According to DFT (r2SCAN), CsAlTiO4 (Pna21) has a theoretical smallest direct band-gap energy Eg,dir of 5.22 eV.
According to hybrid DFT (HSE06), Sr2PbSe3 (P-3m1) has a theoretical smallest direct band-gap energy Eg,dir of 2.36 eV.
According to hybrid DFT (HSE06), Sr(N3)2 (R-3m) has a theoretical smallest direct band-gap energy Eg,dir of 5.60 eV.
At the hybrid DFT (HSE06) level, Ca4SmO(BO3)3 (Cm) (remark: 4f levels left out) shows a theoretical smallest direct band-gap energy Eg,dir of 6.16 eV.
According to r2SCAN+rVV10, SnSi (F-43m) has a theoretical smallest direct band-gap energy Eg,dir of 1.09 eV.
According to hybrid DFT (HSE06), Li2PdF4 (C2/m) has a theoretical smallest direct band-gap energy Eg,dir of 2.99 eV.
At the hybrid DFT (HSE06) level, dirubidium trimolybdate (Pnma) shows a theoretical smallest direct band-gap energy Eg,dir of 4.41 eV.
At the hybrid DFT (HSE06) level, KPt3(CN)7 (C2) shows a theoretical smallest direct band-gap energy Eg,dir of 4.37 eV and a theoretical E_gap with SO coupling of 4.04 eV.
According to hybrid DFT (HSE06), AgTiF5 (Immm) has a theoretical smallest direct band-gap energy Eg,dir of 3.45 eV.
At the hybrid DFT (HSE06) level, orthorhombic perovskite cadmium metatitanate (Pnma) shows a theoretical smallest direct band-gap energy Eg,dir of 3.73 eV. In experiments on it, the band gap is 2.8 eV (powder, diffuse reflectance).
At the hybrid DFT (HSE06) level, Ag3SCl (R3) shows a theoretical smallest direct band-gap energy Eg,dir of 1.95 eV.
At the hybrid DFT (HSE06) level, RbNaTiO3 (Cmcm) shows a theoretical smallest direct band-gap energy Eg,dir of 5.41 eV.
At the hybrid DFT (HSE06) level, NaCu3Te2 (R-3m) shows a theoretical smallest direct band-gap energy Eg,dir of 1.04 eV.
At the hybrid DFT (HSE06) level, Ba2SrNbO5(OH) (P1) shows a theoretical smallest direct band-gap energy Eg,dir of 5.08 eV.
According to hybrid DFT (HSE06), lead zinc tungstate (I4mm) has a theoretical smallest direct band-gap energy Eg,dir of 4.00 eV.
According to hybrid DFT (HSE06), PtZrSe4 (P-3m1) has a theoretical smallest direct band-gap energy Eg,dir of 1.41 eV.
According to DFT (r2SCAN), ThTaN3 (R-3c) has a theoretical smallest direct band-gap energy Eg,dir of 1.10 eV.
At the hybrid DFT (HSE06) level, Na3AuO (Pm-3m) shows a theoretical smallest direct band-gap energy Eg,dir of 1.81 eV.
According to hybrid DFT (HSE06), RbSbP2S6 (P21) has a theoretical smallest direct band-gap energy Eg,dir of 3.12 eV and a theoretical E_gap with SO coupling of 3.07 eV.
According to hybrid DFT (HSE06), Ge2SiO6 (C2) has a theoretical smallest direct band-gap energy Eg,dir of 6.15 eV.
At the hybrid DFT (HSE06) level, HgHfF6 (I4/m) shows a theoretical smallest direct band-gap energy Eg,dir of 6.41 eV.
At the hybrid DFT (HSE06) level, K3NaH4 (Pm-3m) shows a theoretical smallest direct band-gap energy Eg,dir of 3.24 eV.
At the hybrid DFT (HSE06) level, KAuTe (Cmcm) shows a theoretical smallest direct band-gap energy Eg,dir of 2.76 eV.
At the hybrid DFT (HSE06) level, ZnGeTe2 (P3m1) shows a theoretical smallest direct band-gap energy Eg,dir of 1.94 eV.
According to hybrid DFT (HSE06), NaBiS2 (Cccm) has a theoretical smallest direct band-gap energy Eg,dir of 1.38 eV. In experiments on NaBiS2 (alloy, Fm-3m), the band gap is 1.4 eV (nanostructure, optical absorption).
According to HSE06+D3, Zr3Po3Cl14 (P1) has a theoretical smallest direct band-gap energy Eg,dir of 1.76 eV, a ρ of 3.87 g/cc and a decomposition energy ΔEd (compound minus competing phases) of 57 meV atom⁻¹.
At the r2SCAN+rVV10 level, PtSeS (P2/m) shows a theoretical smallest direct band-gap energy Eg,dir of 0.64 eV.
At the hybrid DFT (HSE06) level, AgNbBr3Cl3 (C2) shows a theoretical smallest direct band-gap energy Eg,dir of 2.13 eV.
According to hybrid DFT (HSE06), sodium cyanide phase III has a theoretical smallest direct band-gap energy Eg,dir of 7.10 eV.
According to r2SCAN+rVV10, PbCdGeS4 (I-4) has a theoretical smallest direct band-gap energy Eg,dir of 2.39 eV.
At the hybrid DFT (HSE06) level, Ag2AuI3 (C2) shows a theoretical smallest direct band-gap energy Eg,dir of 2.95 eV.
According to hybrid DFT (HSE06), BaPb2Cl6 (P-62m) has a theoretical smallest direct band-gap energy Eg,dir of 4.34 eV.